First-principles data

orthorhombic ZrGeSiN₄ (I2₁2₁2₁) by DFT-r2SCAN -> lattice constant a 6.029 Å, lattice constant b 7.076 Å, lattice constant c 7.343 Å
tetragonal WO3 (P4/ncc), In substituting for W, 1 in 8 by DFT-PBEsol -> lattice constant a 5.406 Å, lattice constant c 7.849 Å, mean distance from the doped site to its 5 nearest neighbours 2.059 Å, change in volume per atom 5.766 %
trigonal MgPb₃Sn₂Se₆ (P3m1), substitutional Bi impurity at the Pb site (site 2 of 3), 11.1% Bi doping by DFT-r2SCAN (remark: doubtful: the k-mesh, or the interpolation on it, may be too coarse) -> lattice constant a 4.203 Å, lattice constant c 21.34 Å, change in volume per atom -0.174 %
Zr4GaC2P (P-6m2), Zn substituting for Ga, 1 in 4 by DFT-r2SCAN -> lattice constant a 3.409 Å, lattice constant c 13.08 Å, mean distance from the doped site to its 6 nearest neighbours 2.967 Å, change in volume per atom 0.106 %
monoclinic Cs₄CdZnPb₂ (C2/m) by DFT-r2SCAN -> lattice constant a 8.611 Å, lattice constant b 12.13 Å, lattice constant c 7.163 Å
monoclinic Pb₂Cd₂S₃Te (Pm) by DFT-r2SCAN -> lattice constant a 7.361 Å, lattice constant b 4.297 Å, lattice constant c 7.680 Å
tetragonal BaCu₂GaSe₄ (I4̄2m) by DFT-r2SCAN -> lattice constant a 6.747 Å, lattice constant c 8.486 Å
monoclinic Hf₂Se₃Te (Cm) by r2SCAN+D3(BJ) -> lattice constant a 14.40 Å, lattice constant b 3.810 Å, lattice constant c 13.18 Å
hexagonal FeGe (P6/mmm) by DFT-PBEsol -> lattice constant a 4.899 Å, lattice constant c 3.972 Å [observed: a = 5.002, c = 4.055 Å]
hexagonal Co₂Al₅ (P6₃/mmc), substitutional Fe impurity at the Al site (next to 6 Al and 6 Co), on 1 of 20 sublattice sites by DFT-r2SCAN -> lattice constant a 7.592 Å, lattice constant c 7.525 Å, mean distance from the doped site to its 12 nearest neighbours 2.528 Å, change in volume per atom -0.474 %
trigonal AuAg₈In₃ (P3m1) by DFT-r2SCAN -> lattice constant a 3.049 Å, lattice constant c 28.10 Å
tetragonal BaMoO₄, substitutional Ce impurity at the Ba site, on 1 of 4 sublattice sites by DFT-PBEsol -> lattice constant a 5.493 Å, lattice constant c 12.24 Å, mean distance from the doped site to its 8 nearest neighbours 2.512 Å, change in volume per atom -5.934 %
tetragonal BPSe₄ (I4̄) by DFT-r2SCAN -> lattice constant a 5.706 Å, lattice constant c 8.537 Å
monoclinic CsTiTe₂ (C2/c) by DFT-HSE06 -> lattice constant a 8.423 Å, lattice constant b 13.84 Å, lattice constant c 6.425 Å, density 4.180 g/cm³, mean distance to the nearest neighbour 3.001 Å, β of the conventional cell 112.3 °
β-As₂Te₃ (R3̄m), substitutional Ir impurity at the Te site (6-fold site), on 1 of 21 sublattice sites by r2SCAN+D3(BJ) -> lattice constant a 4.015 Å, mean distance from the doped site to its 6 nearest neighbours 2.477 Å
NiAs-type ScTe (P6₃/mmc) by DFT-r2SCAN -> lattice constant a 4.157 Å, lattice constant c 6.869 Å [observed: a = 4.12, c = 6.748 Å (NiAs type, 298 K)]
tetragonal ScMn₂Al₅ (I4/mmm) by DFT-r2SCAN -> lattice constant a 3.983 Å, lattice constant c 15.62 Å
Chevrel-phase Mo₃Se₄, substitutional B impurity at the Se site (3-fold site), on 1 of 16 sublattice sites by DFT-r2SCAN -> lattice constant a 9.754 Å, lattice constant c 11.34 Å, mean distance from the doped site to its 3 nearest neighbours 2.060 Å, change in volume per atom -0.480 %
orthorhombic Sr₂SnO₄ (Cmce), substitutional Mn impurity at the Sn site, on 1 of 4 sublattice sites by DFT-HSE06 -> lattice constant a 5.635 Å, lattice constant b 12.49 Å, lattice constant c 5.679 Å, mean distance from the doped site to its 6 nearest neighbours 1.920 Å, change in volume per atom -3.576 %
CaMgSc4O8 (R3m), Ti substituting for Sc (4-fold site), 1 in 16 by DFT-r2SCAN -> lattice constant a 6.255 Å, lattice constant c 15.52 Å, mean distance from the doped site to its 4 nearest neighbours 1.961 Å, change in volume per atom -0.429 %
cubic V₂CrMn (Fm3̄m) by DFT-r2SCAN -> lattice constant a 5.749 Å
trigonal FeAg₃C₆N₆ (P3̄1m), substitutional P impurity at the C site, on 1 of 12 sublattice sites by DFT-PBEsol -> lattice constant a 6.705 Å, lattice constant c 7.417 Å, mean distance from the doped site to its nearest neighbour 1.484 Å, change in volume per atom 0.788 %
tetragonal MgTl₂ZnF₆ (P4/mmm), substitutional In impurity at the Tl site, 12.5% In doping by DFT-HSE06 -> lattice constant a 5.847 Å, lattice constant c 4.133 Å, mean distance from the doped site to its 12 nearest neighbours 2.919 Å, change in volume per atom -0.068 %
C15 TaCo₂, substitutional Ru impurity at the Co site, on 1 of 16 sublattice sites by DFT-r2SCAN -> lattice constant a 6.786 Å, mean distance from the doped site to its 6 nearest neighbours 2.457 Å, change in volume per atom 1.430 %